At the r2SCAN level, Gd3In5 [Cmcm] shows a bulk modulus of 61 GPa.
At the r2SCAN level, YZrRu6B4 [Pmmm] shows a bulk modulus of 251 GPa.
At the r2SCAN level, titanium nickel boride (Ti3Ni20B6) [Fm-3m] shows a bulk modulus of 247 GPa.
At the r2SCAN level, Nb2PtZn intermetallic [Pmmm] shows a bulk modulus of 196 GPa.
At the r2SCAN level, Ba2Sr2Zn intermetallic [I4/mmm] shows a bulk modulus of 14 GPa.
At the r2SCAN level, yttrium scandium platinum phosphide (Y2ScPt7P3) [I-4m2] shows a bulk modulus of 178 GPa.
According to r2SCAN, CaZrRh2 intermetallic [P4/mmm] has a bulk modulus of 108 GPa.
According to r²SCAN+rVV10, Rb2CuCl4 (rubidium tetrachlorocuprate) [Cmce] has a bulk modulus of 21 GPa.
According to r²SCAN+rVV10, GeAs2 [Pbam] has a bulk modulus of 27 GPa.
According to r2SCAN, Rh2Pt [Pnma] has a bulk modulus of 281 GPa. When Rh0.66Pt0.33 (fcc solid solution, Fm-3m) is measured, the bulk modulus is 259 GPa (300 K, synchrotron XRD in diamond anvil cell).
According to r²SCAN+rVV10, C7H5Cl2NO [Cc] has a bulk modulus of 12 GPa.
According to r2SCAN, Co2ZrAl intermetallic [Fm-3m] has a bulk modulus of 150 GPa.
According to r2SCAN, ZnGaAl2 intermetallic [P4/mmm] has a bulk modulus of 82 GPa.
At the r2SCAN level, Ag3P2O8 [P-1] shows a bulk modulus of 65 GPa.
According to r2SCAN, Pb4CuS2O14H6 [P-1] has a bulk modulus of 44 GPa.
According to r2SCAN, 6H-perovskite Ir2MgBa3O9 has a bulk modulus of 121 GPa.
According to r²SCAN+rVV10, C3H10Mn2N2Se2 [Cmc2_1] has a bulk modulus of 26 GPa.
According to r2SCAN, bismuth platinum aluminum oxide (BiPtAlO6) [P-31c] has a bulk modulus of 159 GPa.
According to r2SCAN, LaYMgIn intermetallic [F-43m] has a bulk modulus of 49 GPa.
At the r2SCAN level, lanthanum vanadium iridium germanide (La2VIr3Ge4) [P-4m2] shows a bulk modulus of 142 GPa.
At the r2SCAN level, potassium erbium copper selenide (KEr2CuSe4) [Cmcm] shows a bulk modulus of 51 GPa.
According to r²SCAN+U, barium holmium iron oxide (BaHoFe2O5) [Pmma] has a bulk modulus of 143 GPa.
According to r2SCAN, lanthanum platinum antimonide (LaPt3Sb) [I4mm] has a bulk modulus of 135 GPa.
According to r²SCAN+rVV10, rock-salt LaAs [Fm-3m] has a bulk modulus of 72 GPa. In experiments on it, the bulk modulus is 92 GPa.